Computed values

DFT-r2SCAN run on ordered Mg0.25Zn0.75Te (No. 215), +3% (110) biaxial strain (remark: without LO-TO splitting) finished: highest-frequency Γ mode without LO–TO splitting = 254 1/cm
DFT-r2SCAN run on LiCuAl2Se4 (No. 82) (remark: without LO-TO splitting) finished: highest-frequency Γ mode without LO–TO splitting = 382 1/cm
DFT-r2SCAN run on 1T-PdSe2 (No. 164) (remark: without LO-TO splitting) finished: highest-frequency Γ mode without LO–TO splitting = 231 1/cm; vs observed: PdSe2 (orthorhombic puckered pentagonal layered, Pbca): highest zone-centre phonon 271.5 cm⁻¹ (300 K, Raman)
DFT-r2SCAN run on La2InFeO6 (R-3), on the lattice of La2GaFeO6 (remark: without LO-TO splitting) finished: highest-frequency Γ mode without LO–TO splitting = 771 1/cm
DFT-PBEsol run on RuGa2 (No. 70) (remark: without LO-TO splitting) finished: highest-frequency Γ mode without LO–TO splitting = 298 1/cm
PET-MAD-S 1.6 (machine-learned potential) run on BaGaPO (P3m1) (remark: without LO-TO splitting) finished: highest-frequency Γ mode without LO–TO splitting = 574 1/cm
rVV10 run on VSe2 (No. 194), with the lattice vectors of VS2 (remark: without LO-TO splitting) finished: highest-frequency Γ mode without LO–TO splitting = 361 1/cm
DFT-HSE06 run on Mg2C (No. 225) (remark: without LO-TO splitting) finished: highest-frequency Γ mode without LO–TO splitting = 418 1/cm
HSE06+D3(BJ) run on HfTe2S (P21/m) (remark: without LO-TO splitting) finished: highest-frequency Γ mode without LO–TO splitting = 301 1/cm
DFT-PBEsol run on ordered Hf0.5Ti0.5V2 (No. 216) (remark: without LO-TO splitting) finished: highest-frequency Γ mode without LO–TO splitting = 297 1/cm
SevenNet-l3i5 (machine-learned potential) run on MnFe2Ga (No. 225) (remark: not the ground state; without LO-TO splitting) finished: highest-frequency Γ mode without LO–TO splitting = 264 1/cm
DFT-PBEsol run on Al2SbAs (P4/mmm), -1.2% uniaxial strain along [110] (remark: without LO-TO splitting) finished: highest-frequency Γ mode without LO–TO splitting = 277 1/cm
DFT (LDA) run on gamma-CuI (F-43m), at 2 GPa (remark: without LO-TO splitting) finished: highest-frequency Γ mode without LO–TO splitting = 169 1/cm; vs observed: CuI (F-43m) at ambient pressure: highest zone-centre phonon 126 cm⁻¹ (300 K, inelastic neutron scattering)
MACE-MPA-0 (machine-learned potential) run on CoAl2 (No. 225) (remark: without LO-TO splitting) finished: highest-frequency Γ mode without LO–TO splitting = 280 1/cm
DFT-PBEsol run on CsSe (No. 187) (remark: without LO-TO splitting) finished: highest-frequency Γ mode without LO–TO splitting = 241 1/cm
DFT-PBEsol run on ZrMoTi2Si4 (Pm) (remark: without LO-TO splitting) finished: highest-frequency Γ mode without LO–TO splitting = 451 1/cm
DFT-HSE06 run on CuScS2 (No. 122) (remark: without LO-TO splitting) finished: highest-frequency Γ mode without LO–TO splitting = 361 1/cm
WC run on Pd3PtAg2S6 (No. 164) (remark: without LO-TO splitting) finished: highest-frequency Γ mode without LO–TO splitting = 352 1/cm
DFT-r2SCAN run on Na2YAuI5Br (No. 1) (remark: without LO-TO splitting) finished: highest-frequency Γ mode without LO–TO splitting = 191 1/cm
GFN1-xTB (tight binding) run on InGa5P4As2 (P3m1) (remark: without LO-TO splitting) finished: highest-frequency Γ mode without LO–TO splitting = 349 1/cm
DFT (LDA) run on CdAlPSe (No. 160) (remark: without LO-TO splitting) finished: highest-frequency Γ mode without LO–TO splitting = 414 1/cm
GFN1-xTB (tight binding) run on Pb6SSe5 (C2/m), +1% biaxial strain in the (100) plane, other dimensions held (remark: without LO-TO splitting) finished: highest-frequency Γ mode without LO–TO splitting = 227 1/cm
DFT-r2SCAN run on Ga2NP (No. 160), -1.5% (0001) biaxial strain (remark: without LO-TO splitting) finished: highest-frequency Γ mode without LO–TO splitting = 644 1/cm
DFT-HSE06 run on A15 V3Ir (remark: without LO-TO splitting) finished: highest-frequency Γ mode without LO–TO splitting = 332 1/cm